Simulation summary

Hf2SnS5Se, sheet by WC => harmonic average of the effective mass of holes over crystal directions 0.266 mₑ
orthorhombic Ta3W2 in No. 69 by r2SCAN => volume 17.1 Å³/atom
hcp metallic silver in No. 194 by PBE+D3(BJ) => density of states within about 0.2 eV of the Fermi energy 0.286 states/eV per atom, ⟨v_F⟩ 13.17 10⁵ m/s
tetragonal Sc2AsPO8 in No. 119, under biaxial strain of +0.75% in the (001) plane by r2SCAN => unit-cell parameter a 6.729 Å, cell length c 5.942 Å, volumetric mass density 3.997 g/cc, mean nearest-neighbour (NN) spacing 1.709 Å, smallest first-neighbour distance of scandium 2.134 Å, longest Sc–X distance (X = first-shell neighbor) 2.323 Å
tetragonal Pd2CoFe9 in No. 123 by PBEsol => volume 11.9 Å³/atom
B1 magnesium monoxide by r2SCAN => enthalpy of formation -3.04 eV per atom [observed: formation enthalpy -601.7 kJ/mol (298 K, Kubaschewski thermochemical tables)]
monoclinic diniobium pentoxide in No. 10 by HSE06@PBE => calculated energy band gap 3.57 eV [observed: band gap 3.1 eV (monoclinic, powder, diffuse reflectance spectroscopy)]
trigonal zinc silicon nitride in No. 156, uniaxial [1-100] strain of +1.6% by GW (G0W0@PBE) => calculated energy band gap 1.60 eV
monoclinic Al3Ga4N4Sb3 in No. 8 by PBE+D4 => enthalpy of formation -0.33 eV per atom
orthorhombic InMo2Zr2Te8 in No. 44, +1% (001) biaxial strain, out-of-plane dimension fixed by PBE => density of states within about 0.4 eV of the Fermi energy 0.361 states/eV per atom, spin polarization near the Fermi level -6.23 %, largest single-site spin moment (m_max) 0.167 μ_B, energy relative to the unstrained structure 1.591 meV per atom, mean in-plane normal stress in the tension-positive convention 1.003 GPa
trigonal Mo2Fe in No. 164, P-3m1 atomic arrangement with 42% mixed pairs by vdW-DF-cx => density of states within about 0.4 eV of the Fermi energy 0.892 states/eV per atom, spin polarization near the Fermi level 9.65 %, largest single-site spin moment (m_max) 2.156 μ_B, E_rel (reference: P-3m1 ordering, 67% unlike pairs) -23.73 meV per atom
InAlN2 in P3m1, -1% biaxial strain in the (0001) plane by PBE+D3 => volume 12.8 Å³/atom
tetragonal CdCsSb in No. 129 by r2SCAN+D4 => min. optical phonon freq. at Γ (imag. as negative) 23.22 cm^-1
tetragonal InYN2 in No. 123 by PET-OMat-S (machine-learned potential) (remark: without LO-TO splitting) => highest phonon wavenumber at q = 0 (without LO–TO splitting) 454 cm^-1
cubic BiHgTl2F6 in No. 225 by WC => electronic density of states at the Fermi level N(E_F) 0.273 states/eV per atom
half-Heusler TiCoSb in F-43m, -1% biaxial strain in the (111) plane by revPBE => energy relative to the unstrained structure 2.575 meV per atom
orthorhombic Ni2CoHf2Si4 in No. 44 by PET-OMat-S (machine-learned potential) => volume 15.5 Å³/atom
rock-salt magnesium monosulfide by PBE => m_e* 0.34 mₑ
trigonal CrZrHfN3 in No. 156, uniaxial [1-100] strain of +0.75% by PBEsol => density of states within about 0.4 eV of the Fermi energy 0.309 states/eV per atom, largest single-site spin moment (m_max) 1.949 μ_B, energy relative to the unstrained structure 0.701 meV per atom, applied uniaxial stress (σ > 0 for tension) 3.063 GPa
tetragonal Al3GaN4 in No. 115, under biaxial strain of -1.2% in the (110) plane by r2SCAN => m_e* 0.38 mₑ
AlBNAs in Cm by optB88-vdW => density of states within about 0.2 eV of the Fermi energy 0.167 states/eV per atom
CoIrNi2Si4 in Pm by LDA (remark: doubtful: it includes the strain energy of another functional's geometry) => enthalpy of formation -0.62 eV per atom
trigonal MgBaLi2AsPO8 in No. 143 by PBEsol => enthalpy of formation -2.43 eV per atom
orthorhombic MoWTa2Se8 in No. 44 by rev-vdW-DF2 => enthalpy of formation -0.70 eV per atom
Bi2Te2Se, sheet, -0.75% biaxial strain in its plane by LDA => ionisation energy 5.44 eV
orthorhombic Bi2Na2S3Se in No. 44, uniaxial [010] strain of -1.2% by PBE => unit-cell parameter a 5.736 Å, unit-cell parameter b 5.725 Å, cell length c 11.98 Å, volumetric mass density 5.395 g/cc, mean nearest-neighbour (NN) spacing 2.838 Å, smallest first-neighbour distance of sodium 2.864 Å
rhombohedral HgCdSe2 in No. 160, -3% (0001) biaxial strain, out-of-plane dimension fixed by HSEsol => calculated direct band gap 0.498 eV
rhombohedral tricalcium tungstate in No. 148 by PBEsol => min. optical phonon freq. at Γ (imag. as negative) 101.8 cm^-1, relative permittivity ε_r (electronic contribution, averaged over directions) 4.034, directionally averaged long-wavelength refractive index 2.008, birefringence (n_e − n_o) -0.046
AuCrTe2 in P-3m1, +2% biaxial strain in the (11-20) plane by PBE => volume 24.2 Å³/atom
Ge2O3 in P21/c by PBE => harmonic average of the effective mass of holes over crystal directions 1.969 mₑ
orthorhombic Al2Ga2P3As in No. 38 by PBEsol => enthalpy of formation -0.45 eV per atom
tetragonal Mn2SSe in No. 99 by LDA => largest single-site spin moment (m_max) 3.648 μ_B